NaWF6 (Fm-3m): theory against experiment

Lattice constant a
- experiment: 8.18 Å (powder X-ray diffraction)
- calculated, r2SCAN meta-GGA: 8.298 Å